formula & space group & case & experiment & theory & remark & result \\
\hline
Au$_{2}$GeO$_{3}$ & Cc & - & - & r2SCAN0 & - & theoretical smallest direct gap 2.641 eV \\
Hg3Zn2S5 & R3m & +1% biaxial strain in the (11-20) plane & - & HSE06 & - & theoretical smallest direct gap 0.944 eV; energy relative to the unstrained cell 1.476 meV/atom; mean in-plane stress, positive in tension 1.055 GPa \\
Ag$_{6}$AsPS$_{6}$ & R3 & at 1.5 GPa & - & vdW-DF2 & doubtful: the k-points may have missed a band edge, or a crossing of bands & theoretical smallest direct gap 1.758 eV \\
AlO$_{6}$ScZn$_{3}$ & R3m & at 4.5 GPa & - & M08-SO & - & theoretical smallest direct gap 6.696 eV \\
ordered Y$_{2}$Hf$_{0.5}$Zr$_{1.5}$O$_{7}$ & R$\bar{3}$m & on the lattice of Y4HfTi3O14 & - & PBE0 & - & theoretical smallest direct gap 5.060 eV \\
AlB$_{2}$LuO$_{6}$ & R$\bar{3}$ & - & - & LDA & - & theoretical smallest direct gap 5.679 eV \\
vacancy-ordered double perovskite cesium hexachloroplatinate & - & +1.6% uniaxial strain along [110] & unstrained Cs2PtCl6 (Fm-3m): optical gap 2.16 eV (powder) & LDA & - & theoretical smallest direct gap 1.869 eV \\
As$_{6}$BiK$_{3}$Se$_{12}$ & P$\bar{3}$ & +2% uniaxial strain along [1-100], other dimensions held & - & HSE06 & - & theoretical smallest direct gap 2.112 eV \\
AlCuO$_{5}$Sc$_{2}$ & P3m1 & on the lattice of Sc2CuGaO5 & - & evGW0@r2SCAN & - & theoretical smallest direct gap 1.432 eV \\
ordered Cs$_{0.5}$Na$_{0.5}$Br & P4/nmm & -1.5% biaxial strain in the (001) plane & - & TASK & - & theoretical smallest direct gap 7.328 eV \\
BaHfAs2O8 & P-3m1 & on the lattice of BaHfP2O8 & - & r²SCAN & doubtful: two programs disagree under PBEsol & theoretical smallest direct gap 5.173 eV \\
CsNa2PO4 & I-42m & - & - & r²SCAN & - & theoretical smallest direct gap 4.678 eV \\
Sn$_{5}$SrTe$_{6}$ & C2/m & - & - & HSE06 & - & theoretical smallest direct gap 0.744 eV; hole mass (harmonic mean over directions) 0.119 m_e \\
zincblende beryllium sulfide & - & +1.5% biaxial strain in the (111) plane & - & optPBE-vdW & - & theoretical smallest direct gap 5.441 eV \\
InS$_{3}$Sb$_{3}$Te$_{3}$ & Pm & - & - & evGW0@r2SCAN & - & theoretical smallest direct gap 0.909 eV \\
H$_{7}$SrTa & P2$_{1}$/m & at 12 GPa & - & rSCAN & - & theoretical smallest direct gap 1.418 eV \\
magnesium phosphide & C2/m & -2.4% biaxial strain in the (001) plane, other dimensions held & unstrained Mg3P2 (Ia-3): band gap 1.6 eV (approximate value) & DD-PBE0 & - & theoretical smallest direct gap 2.563 eV \\
ordered BeGeP$_{1.5}$As$_{0.5}$ & C2 & - & - & HSE06 & - & theoretical smallest direct gap 1.820 eV; hole mass (harmonic mean over directions) 0.246 m_e \\
ordered Sn$_{0.8}$Ge$_{0.2}$S$_{0.8}$Se$_{1.2}$ & P3m1 & - & - & r²SCAN & - & theoretical smallest direct gap 0.688 eV \\
NaHg2GaS4 & I-42m & +2.25% biaxial strain in the (001) plane, other dimensions held & - & HSE06 & - & theoretical smallest direct gap 1.543 eV; hole mass (harmonic mean over directions) 0.411 m_e; energy relative to the unstrained cell 7.864 meV/atom; mean in-plane stress, positive in tension 2.324 GPa \\
ordered CdSe$_{0.125}$Te$_{0.875}$ & Pmm2 & on the lattice of Hg8SeTe7 & - & PBEsol & - & theoretical smallest direct gap 0.498 eV \\
lead thiosilicate & Ama2 & - & - & TM & - & theoretical smallest direct gap 1.879 eV \\
O$_{7}$PbSn$_{2}$Zr & P2$_{1}$/m & - & - & sX-LDA & - & theoretical smallest direct gap 3.611 eV \\
ZnHfO3 & I4/mcm & - & - & r2SCANh & - & theoretical smallest direct gap 1.970 eV \\
ordered Ba$_{0.25}$Sr$_{0.75}$O$_{2}$ & Pmm2 & +1.12% shear strain between [001] and [100] & - & GW (G0W0 from PBEsol) & - & theoretical smallest direct gap 5.280 eV; median energy of the optical transitions 12.25 eV \\
B$_{6}$Bi$_{3}$PSb$_{2}$ & P3m1 & +0.8% uniaxial strain along [1-100] & - & HSE06 & - & theoretical smallest direct gap 0.501 eV; energy relative to the unstrained cell 0.679 meV/atom; uniaxial stress, positive in tension 1.651 GPa \\
Bi$_{6}$O$_{8}$S & R$\bar{3}$ & - & - & evGW0@r2SCAN & - & theoretical smallest direct gap 3.203 eV; median energy of the optical transitions 6.096 eV \\
As$_{3}$RbZn$_{4}$ & P4/mmm & - & band gap 0.58 eV (polycrystal, Arrhenius fit of intrinsic resistivity above 595 K) & r²SCAN & - & theoretical smallest direct gap 0.298 eV \\
krypton & P6$_{3}$/mmc & +2% uniaxial strain along [1-100], other dimensions held & unstrained Kr (solid, Fm-3m): band gap 11.7 eV (from Wannier series limit, n=2 and 3 lines, optical exciton series) & TASK & - & theoretical smallest direct gap 11.43 eV \\
F$_{6}$LiPbRb & P312 & - & - & evGW@r2SCAN & - & theoretical smallest direct gap 8.866 eV \\
In2Ga2P3As & Pm & +1.5% biaxial strain in the (001) plane & - & r2SCAN+rVV10 & - & theoretical smallest direct gap 0.594 eV \\
defect chalcopyrite mercury thiogallate & I$\bar{4}$ & - & smallest direct gap 2.84 eV (thiogallate, 300 K, optical) & PBE0@PBE & - & theoretical smallest direct gap 3.294 eV \\